| crystal | space group | system | functional | remark | result | expt. |
|---|---|---|---|---|---|---|
| InGaSe2 | - | sheet | PET-OMat-S (machine-learned potential) | without LO-TO splitting | top zone-centre optical mode 253 cm⁻¹ | - |
| SnAs2S4 | Pnma | - | PET-MAD-S 1.6 (machine-learned potential) | - | E_form -0.2 eV per atom | - |
| Tl2As2TiS6 | P-3 | - | PET-MAD-S 1.6 (machine-learned potential) | without LO-TO splitting | top zone-centre optical mode 376 cm⁻¹ | - |
| ordered Ga0.5Al0.5Sb | Ima2 | - | MACE-MPA-0 (machine-learned potential) | - | volume 30 Å^3/atom | - |
| YScO3 | I4/mcm | - | r²SCAN | - | calculated min. direct gap 3.492 eV | - |
| VPO5 | C2/c | - | GGA-PBE | doubtful: it includes the strain energy of another functional's geometry | E_form -2.1 eV per atom | VPO5 (phase not stated): formation enthalpy -1658.5 kJ/mol (298 K) |
| PbSb2Te4 | - | 2D slab | HSE | - | calculated min. direct gap 1.340 eV | - |
| FeNiCdPb | P4mm | - | GGA-PBEsol | - | volume 16 Å^3/atom | - |
| AlInAsN | Pmm2 | +1.5% (001) biaxial strain, out-of-plane dimension fixed | PBE+D3 | - | ⟨vF⟩ 7.251 10⁵ m/s | - |
| cubic ZrP | - | external pressure of 5 GPa | r²SCAN | - | volume 18 Å^3/atom | ZrP (Fm-3m) at ambient pressure: volume 18.30 Å³/atom (diffraction) |
| Ag3Ca3PAs2 | P-6 | (0001) in-plane biaxial strain of -2.4% | GGA-PBEsol | - | volume 19 Å^3/atom | - |
| Zr3Si3P8 | P-6 | external pressure of 10 GPa | GGA-PBE | - | density of states within about 0.4 eV of the Fermi energy 0.389 states/eV per atom | - |
| RuTiO4 | Cmmm | - | GGA-PBE | - | magnetic moment 0.2 Bohr magnetons per atom | - |
| NiCo2Mo2 | I4/mmm | - | GGA-PBEsol | - | magnetic moment 0.5 Bohr magnetons per atom | - |
| 3R-MoSe2 | - | (0001) in-plane biaxial strain of -0.75% | r2SCAN0 | - | calculated Eg 2.0 eV | MoSe2 (R3m): optical gap 1.54 eV (nanostructure, 1 layer, photoluminescence) |
| Ba2InBi | Amm2 | +1.2% shear strain between [100] and [001] | DFT-LDA | - | density of states within about 0.2 eV of the Fermi energy 0.646 states/eV per atom; ⟨vF⟩ 3.081 10⁵ m/s | - |
| ordered AlSe0.5S0.5 | R3m | - | PBE+D3(BJ) | - | volumetric mass density 2.993 g/cc; average nearest-neighbor distance 2.382 Å; unit cell dimension a 3.636 Å; lattice parameter c 23.98 Å; ⟨d⟩ from the Al site to its 4 NNs 2.428 Å | - |
| Pb2SSe | - | sheet, +2% uniaxial strain in its plane, at right angles to a shortest lattice vector | PET-OMat-S (machine-learned potential) | without LO-TO splitting | top zone-centre optical mode 237 cm⁻¹ | - |
| ordered Si0.1Ge0.9 | Imm2 | (100) in-plane biaxial strain of -0.5% | SevenNet-l3i5 (machine-learned potential) | - | ΔE vs. the undeformed cell 0.419 meV atom⁻¹; average in-plane normal stress (+ tensile, − compressive) -0.572 GPa | - |
| Mg7CaSi4 | P-43m | - | GGA-PBE | without LO-TO splitting | top zone-centre optical mode 315 cm⁻¹ | - |
| ordered CuAl0.5Ga0.5Se2 | P-3m1 | - | GGA-PBE | - | C13 31.45 GPa; C33 213.0 GPa; C44 3.95 GPa | - |
| AlLaO3 | P3m1 | - | GGA-PBE | - | volumetric mass density 5.158 g/cc; average nearest-neighbor distance 2.039 Å; unit cell dimension a 3.535 Å; lattice parameter c 6.363 Å; ⟨d⟩ from the Al site to its 4 NNs 1.979 Å | AlLaO3 (rhombohedral perovskite, R-3c): density 6.51 g/cm³ |
| tetragonal TiBaO3 | P4mm | uniaxial [001] strain of +1.2% | GGA-PBE | - | unit cell dimension a 3.986 Å; lattice parameter c 4.278 Å; volumetric mass density 5.696 g/cc; average nearest-neighbor distance 2.090 Å; minimum first-shell distance around Ti 1.810 Å; distance from titanium to the furthest atom in its first coordination sphere 2.005 Å | unstrained TiBaO3 (P4mm): density 5.9 g/cm³ (single crystal, given as specific gravity); unstrained TiBaO3 (tetragonal perovskite (E2_1), P4mm): a = 4, c = 4.03 Å |
| Mg3STe2 | I-4m2 | - | GGA-PBE | - | volumetric mass density 3.307 g/cc; average nearest-neighbor distance 2.659 Å; unit cell dimension a 4.430 Å; lattice parameter c 18.43 Å; ⟨d⟩ from the Mg site to its 4 NNs 2.702 Å | - |